## Al$_{4}$S$_{4}$TeSe (space group #8), -1.5% isotropic strain within the (100) plane
r²SCAN+D3(BJ) results
volume per atom: 22.2 Å3/atom

## WHf (space group #227)
LDA results
volume per atom: 17.3 Å3/atom

## F (space group #176)
LDA results
volume per atom: 11.2 Å3/atom

## Al$_{3}$VZr$_{2}$ (space group #166), uniaxial [0001] strain of +2.4%
PBEsol results
volume per atom: 17.5 Å3/atom

## Ga$_{5}$PAsSb$_{3}$ (space group #160), uniaxial [11$\bar{2}$0] strain of +1.5%
PET-OMat-S (machine-learned potential) results
volume per atom: 27.1 Å3/atom

## NiTa (space group #11)
PBEsol results
volume per atom: 13.9 Å3/atom

## ZnAg$_{2}$F$_{4}$ (space group #82)
r²SCAN results
volume per atom: 20.4 Å3/atom

## ZnAuZrMg (space group #216)
PBEsol+SOC results
volume per atom: 17.7 Å3/atom

## Hg$_{2}$ZnCdSTe$_{3}$ (space group #38), -1.6% isotropic strain within the (001) plane
PET-OMat-S (machine-learned potential) results
volume per atom: 31.8 Å3/atom

## Sn$_{2}$CuAg (space group #123)
HSE06 results
volume per atom: 20.4 Å3/atom

## Ag$_{8}$CuCo (space group #65)
r²SCAN+rVV10 results
remark: not the ground state
volume per atom: 15.9 Å3/atom

## Al2SbBi (space group P-4m2)
PET-OMat-S (machine-learned potential) results
volume per atom: 31.8 Å3/atom

## CuCo$_{3}$NbTa (space group #160), +1.5% isotropic strain within the (0001) plane
r²SCAN+SOC results
volume per atom: 12.9 Å3/atom

## Zn$_{4}$AuZr (space group #191), +0.8% isotropic strain within the (11$\bar{2}$0) plane
PBEsol results
volume per atom: 15.8 Å3/atom

## β-NaS
LDA results
volume per atom: 20.3 Å3/atom
measured: NaS (R-3m): volume = 26.23 Å³/atom (diffraction)

## C15 Cr$_{2}$Ti
TM results
volume per atom: 13.1 Å3/atom
measured: Cr2Ti (P63/mmc): volume = 14.05 Å³/atom (diffraction)

## YTi3 (space group P63/mmc)
optB88-vdW results
volume per atom: 20.4 Å3/atom

## tetragonal CuSrO$_{2}$, uniaxial [110] strain of +2.4%
LAK results
volume per atom: 13.8 Å3/atom

## Y$_{5}$SbP$_{4}$ (space group #71)
r²SCAN results
volume per atom: 24.3 Å3/atom

## Ga$_{2}$Cu$_{2}$ScY (space group #164), P = 6 GPa
SevenNet-0 (machine-learned potential) results
volume per atom: 16.7 Å3/atom

## NiIrSi$_{2}$ (space group #26)
r²SCAN-L results
volume per atom: 13.3 Å3/atom

## Ba2Sc2P2N (space group I4/mmm)
PBEsol results
remark: doubtful
volume per atom: 25.8 Å3/atom

## C$_{3}$BrN (space group #11), P = 3 GPa
PET-MAD-S 1.6+D3(BJ) (machine-learned potential) results
volume per atom: 15.6 Å3/atom

## Fr2CsRbPt2H4 (space group Amm2)
r²SCAN+SOC results
volume per atom: 26.4 Å3/atom

## rock-salt TiC
PET-OMAD-S (machine-learned potential) results
volume per atom: 9.9 Å3/atom
measured: volume = 10.13 Å³/atom (diffraction)

## Ag$_{2}$MgGeS$_{4}$ (space group #111)
r²SCAN results
volume per atom: 22.3 Å3/atom

## InLiRbCsH$_{6}$ (space group #156)
mBEEF results
remark: doubtful: the cell isn't fully relaxed
volume per atom: 18.1 Å3/atom

## PbZnAg$_{2}$S$_{4}$ (space group #82)
SOGGA results
volume per atom: 22.7 Å3/atom

## Bi$_{4}$Ga$_{4}$CdTe (space group #160)
optB88-vdW results
volume per atom: 34.6 Å3/atom

## stannite Cu2ZnSiTe4 (space group I-42m), at 6 GPa
PET-OMat-S (machine-learned potential) results
volume per atom: 24.8 Å3/atom

## Al$_{3}$As$_{2}$Sb (space group #119), P = 6 GPa
PBEsol results
volume per atom: 23.1 Å3/atom

## AlPtRuMo$_{5}$ (space group #25)
r²SCAN results
volume per atom: 15.1 Å3/atom